Calculated properties

With r²SCAN+rVV10 with HSE06 band edges, we obtain for lithium incorporated on the cadmium sublattice in HgCdTeSe in R3m (in the growth that favours it most) an energy of defect formation with the Fermi level at the gap centre of 0.17 eV.
With r²SCAN with HSE06 band edges, we obtain for nitrogen incorporated on the oxygen sublattice in RbTmP4O12 in P21/c (site 4e at 0.27 0.05 0.6) (remark: further charges may be stable) a number of unpaired electrons in the 0 charge state of 1 and a number of unpaired electrons in the -1 charge state of 0.00.
With DFT-r2SCAN, we obtain for EuF2 in Fm-3m a magnetization M of 2.33 μB per atom.
With DFT-r2SCAN, we obtain for the (001) Cu3Nb2O8 surface in P-1 (terminated by a half layer of Cu over O) an ESS − EV (filled surface states) of 0.18 eV and an average surface stress (fxx + fyy)/2 (positive in tension) of 0.1 N/m.
With r²SCAN+rVV10, we obtain for Hg2(H4TeO6)(H6TeO6)·2H2O in P-1 a computed minimum direct band gap with spin-orbit coupling of 3.53 eV.
With r²SCAN+rVV10, we obtain for Ta2Te3 in C2/m a layer-to-layer distance in the crystal of 7.33 Å and a closest interlayer contact distance of 3.82 Å.
When MgSiO3 (R-3) is measured, the volume is 8.75 Å³/atom (diffraction). With DFT-r2SCAN, we obtain for akimotoite (MgSiO3) in R-3 a volume of 8.8 Å³/atom.
With DFT-HSE06, we obtain for a random alloy of (VxNb1−x)2O5 (x = 0.75) in C2/c a computed VBM–CBM gap of 2.94 eV.
With r²SCAN with HSE06 band edges, we obtain for interstitial hafnium in cubic Hf3N4 in I-43d (in equilibrium with the phases into which the crystal would decompose) (remark: further charges may be stable) a defect formation energy at the valence band maximum (q = -2) of 19.94 eV.
With r²SCAN with HSE06 band edges, we obtain for P on C's site in C in Fd-3m (in the growth that favours it most) (remark: further charges may be stable) a defect formation energy at the valence band maximum (q = +1) of 2.23 eV.
With r²SCAN with HSE06 band edges, we obtain for a carbon vacancy in 4H-SiC (site 2a at 0 0 0.19) an E(2+/+) - E_VBM of 1.68 eV, an E_CBM - E(2+/+) of 1.46 eV, an E(+/0) - E_VBM of 1.93 eV, an E_CBM - E(+/0) of 1.21 eV, an E(0/-) - E_VBM of 2.79 eV and an E_CBM - E(0/-) of 0.35 eV.
Calculations on titanium incorporated on the tantalum sublattice in double perovskite Sr2ScTaO6 in P21/c with r²SCAN with HSE06 band edges (remark: further charges may be stable) yield a number of unpaired electrons in the +1 charge state of 0.00, a number of unpaired electrons in the 0 charge state of 1, a number of unpaired electrons in the -1 charge state of 0.00 and a number of unpaired electrons in the -2 charge state of 1.